When MoFe₄Au (F4̄3m, no. 216) (+1% biaxial strain parallel to (001)) is calculated with r2SCAN (remark: doubtful), the mean atomic volume is 13.3 Å³ per atom. When Li₂YbLuF₈ (I4̄, no. 82) is calculated with PBEsol, the mean atomic volume is 11.4 Å³ per atom. When β-mercury sulfide is calculated with r²SCAN+D3(BJ), the mean atomic volume is 25.8 Å³ per atom. In experiments on HgS (F-43m), the volume is 25.05 Å³/atom (diffraction). We ran rVV10 on C₄H₈N₂O₄ (C2/m, no. 12) (at 4 GPa) and found that its mean atomic volume is 8.2 Å³ per atom. As measured, C4H8N2O4 (C2/m) at ambient pressure has a volume of 9.35 Å³/atom (diffraction). When MoCr₄Al (F4̄3m, no. 216) is calculated with PET-OMat-S (machine-learned potential), the mean atomic volume is 12.9 Å³ per atom. When C15 NbCo₂ is calculated with r2SCAN, the mean atomic volume is 12.4 Å³ per atom. Experiment gives it a volume of 12.95 Å³/atom (diffraction). When CrRh₃ (Pm3̄m, no. 221) is calculated with mBEEF (remark: doubtful), the mean atomic volume is 13.3 Å³ per atom. We ran MACE-MPA-0 (machine-learned potential) on Co2Pd5Cu (I4/mmm) and found that its mean atomic volume is 14.2 Å³ per atom. When Rh₈Au (I4/mmm, no. 139) (-3% biaxial strain parallel to (001)) is calculated with r2SCAN, the mean atomic volume is 13.7 Å³ per atom. We ran r²SCAN+D4 on RbMg₄Sb₃ (P4/mmm, no. 123) and found that its mean atomic volume is 30.9 Å³ per atom. When WCrNi (Imma, no. 74) is calculated with PBEsol, the mean atomic volume is 12.2 Å³ per atom. When NbMoAuAl₅ (Pmm2, no. 25) is calculated with HSE06, the mean atomic volume is 15.5 Å³ per atom. When RuCuO₃ (R3̄, no. 148) is calculated with optPBE-vdW, the mean atomic volume is 10.7 Å³ per atom. When Ta₅W₂ (C2/m, no. 12) is calculated with HSE06, the mean atomic volume is 17.4 Å³ per atom. When ordered GaSb₀.₅P₀.₅ (Pmc2₁, no. 26) is calculated with GAM, the mean atomic volume is 25.7 Å³ per atom. When Ca₂Rh₃Zn (R3̄m, no. 166) (ε_[0001] = -1%, uniaxial) is calculated with r2SCAN, the mean atomic volume is 17.6 Å³ per atom. We ran LDA on K₂Ga₂IBr₅ (P1, no. 1) and found that its mean atomic volume is 30.3 Å³ per atom. When corundum-type Mg₄Ta₂O₉ (+0.75% biaxial strain parallel to (0001)) is calculated with PBEsol, the mean atomic volume is 10.9 Å³ per atom. Measurements on unstrained Mg4Ta2O9 (P-3c1) find a volume of 10.82 Å³/atom (diffraction). We ran PBEsol on CoCu₄Al₇ (Cmm2, no. 35) (at 8 GPa) and found that its mean atomic volume is 13.0 Å³ per atom. We ran HSE06 on Ca₂HfTiO₆ (I4/m, no. 87) and found that its mean atomic volume is 12.0 Å³ per atom. When C₃Si (Pmma, no. 51) (+4.5% biaxial strain parallel to (001)) is calculated with SevenNet-l3i5 (machine-learned potential) (remark: doubtful: it relaxed to a cell whose proportions differ from the given one's by over 8%), the mean atomic volume is 8.4 Å³ per atom. We ran PET-OMat-S (machine-learned potential) on MnCo2Ge (Fm-3m) (+0.8% biaxial strain in the (001) plane) and found that its mean atomic volume is 11.9 Å³ per atom. When In₅AlN₄P₂ (P3m1, no. 156) (ε_[112̄0] = +2%, uniaxial) is calculated with PET-OMat-S (machine-learned potential), the mean atomic volume is 18.3 Å³ per atom. We ran PBEsol on LaCuAl₄Ge₂ (R3̄m, no. 166) and found that its mean atomic volume is 19.5 Å³ per atom.